First-principles data

Calculations on cubic pyrochlore Ca2Os2O7 with HSE06 hybrid DFT yield a volume of 12.2 A^3/atom. Experiment gives Ca2Os2O7 (Imma) a volume of 12.22 Å³/atom (diffraction).
With r2SCAN meta-GGA, we obtain for HfFeSi2 (Immm) a volume of 14.0 A^3/atom.
With r2SCAN meta-GGA, we obtain for CoGe7 (P-3m1) a volume of 19.6 A^3/atom.
With r2SCAN+rVV10, we obtain for LaSbTe3 (Pnma) a volume of 31.9 A^3/atom.
Calculations on Ba2HfOS3 (Pnnm) with r2SCAN meta-GGA yield a volume of 27.1 A^3/atom.
Calculations on Cr3O5 (C2/c, #15) with r2SCANh yield a volume of 9.7 A^3/atom.
With r2SCAN+rVV10, we obtain for Cr2CuAs2 (P3m1, #156) a volume of 15.6 A^3/atom.
With r2SCAN+rVV10, we obtain for CSb3 (P321, #150) a volume of 25.4 A^3/atom.
With r2SCAN+rVV10, we obtain for YCuAlP (Pmmn, #59) a volume of 18.3 A^3/atom.
Calculations on Sc2MoN4 (Cmcm, #63) with r2SCAN meta-GGA yield a volume of 11.8 A^3/atom.
With r2SCAN meta-GGA, we obtain for FeNi2Ge3 (Pnma, #62) a volume of 13.5 A^3/atom.
With r2SCAN+rVV10, we obtain for Tl2MoSe4 (Pnma, #62) a volume of 30.0 A^3/atom.
Calculations on Ga5As3P2 (Cmc21, #36) with HSE06 hybrid DFT yield a volume of 21.9 A^3/atom.
Calculations on ErNi2ScO5 (P21/c, #14) with r2SCAN+U yield a volume of 10.7 A^3/atom.
With HSE06 hybrid DFT, we obtain for Ni2InAlO5 (C2/m, #12) a volume of 10.4 A^3/atom.
With r2SCAN+rVV10, we obtain for Mg2Sc2Te5 (C2/m, #12) a volume of 28.4 A^3/atom.
Calculations on Bi4Te5 (C2/m, #12) with r2SCAN+rVV10 yield a volume of 35.0 A^3/atom.
Calculations on CaAl2ThO6 (Pmn21, #31) with r2SCAN meta-GGA yield a volume of 10.5 A^3/atom.
With r2SCAN meta-GGA, we obtain for Zr2Fe12P7 (P-6, #174) a volume of 11.7 A^3/atom. When Zr2Fe12P7 (P-6) is measured, the volume is 12.00 Å³/atom (diffraction).
With r2SCAN meta-GGA, we obtain for AuF (C2/m, #12) a volume of 17.9 A^3/atom.
Calculations on Zr5Ge4 (P41212, #92) with r2SCAN meta-GGA yield a volume of 19.3 A^3/atom.
With r2SCAN meta-GGA, we obtain for Ca2Mg7Tc(CN2)10 (P-3m1, #164) a volume of 11.5 A^3/atom.
Calculations on Cr6Ga2GeCN2 (Cmcm, #63) with r2SCAN meta-GGA yield a volume of 11.7 A^3/atom.
With r2SCAN+rVV10, we obtain for MnCoAsF (Pmm2) a volume of 13.6 A^3/atom.